{"formula": "Ruddlesden-Popper Sr₃Fe₂O₆", "xc": "PET-OMat-S (machine-learned potential)", "remark": "not the ground state; without LO-TO splitting", "highest zone-center phonon [cm-1]": 626}
{"formula": "InGaAl4P2As4", "sg": "Cm", "case": "+3% biaxial strain in the (100) plane, other dimensions held", "xc": "r²SCAN", "remark": "without LO-TO splitting", "highest zone-center phonon [cm-1]": 394}
{"formula": "Fe3Al", "sg": "Fm-3m", "case": "+2% biaxial strain in the (001) plane", "xc": "GGA-PBEsol", "remark": "without LO-TO splitting", "highest zone-center phonon [cm-1]": 362}
{"formula": "Li₅Pd", "sg": "P-62m, hexagonal", "xc": "HISS+SOC", "remark": "without LO-TO splitting", "highest zone-center phonon [cm-1]": 417}
{"formula": "Ag₂Cu₂TiTe₄", "sg": "I-42m, tetragonal", "xc": "HSE", "remark": "without LO-TO splitting", "highest zone-center phonon [cm-1]": 277}
{"formula": "spinel Si₃N₄", "xc": "MACE-MPA-0 (machine-learned potential)", "remark": "without LO-TO splitting", "highest zone-center phonon [cm-1]": 939, "expt.": "Si3N4 (P63/m): highest zone-centre phonon 1047 cm⁻¹ (Raman)"}
{"formula": "Al₅P₄Sb", "sg": "I-4m2, tetragonal", "xc": "r²SCAN", "remark": "without LO-TO splitting", "highest zone-center phonon [cm-1]": 461}
{"formula": "hexagonal Sc₃In", "sg": "P6₃/mmc, hexagonal", "xc": "GGA-PBEsol", "remark": "without LO-TO splitting", "highest zone-center phonon [cm-1]": 248}
{"formula": "LaAg₂Al₂", "sg": "I4/mmm, tetragonal", "xc": "GGA-PBEsol", "remark": "without LO-TO splitting", "highest zone-center phonon [cm-1]": 344}
{"formula": "SrCa₂O₃", "sg": "Immm, orthorhombic", "xc": "SevenNet-0 (machine-learned potential)", "remark": "without LO-TO splitting", "highest zone-center phonon [cm-1]": 510}
{"formula": "W₂Co₃Al", "sg": "Cmmm, orthorhombic", "xc": "r²SCAN", "remark": "doubtful: a missing or small moment may come from starting with too little spin, or none; without LO-TO splitting", "highest zone-center phonon [cm-1]": 442}
{"formula": "W₈Al₃B", "sg": "P422, tetragonal", "xc": "MACE-MPA-0 (machine-learned potential)", "remark": "without LO-TO splitting", "highest zone-center phonon [cm-1]": 518}
{"formula": "Zn₂InAl₃O₈", "sg": "R-3m, rhombohedral", "xc": "GGA-PBEsol", "remark": "without LO-TO splitting", "highest zone-center phonon [cm-1]": 690}
{"formula": "W₂MoS₆", "sg": "Cm, monoclinic", "case": "+1.2% biaxial strain in the (001) plane", "xc": "r²SCAN+D3(BJ)", "remark": "without LO-TO splitting", "highest zone-center phonon [cm-1]": 453}
{"formula": "Nb4VCN4", "sg": "P-6m2", "xc": "HSE", "remark": "without LO-TO splitting", "highest zone-center phonon [cm-1]": 701}
{"formula": "CrC2", "sg": "P6/mmm", "case": "on the lattice of CrB2", "xc": "r²SCAN", "remark": "without LO-TO splitting", "highest zone-center phonon [cm-1]": 424}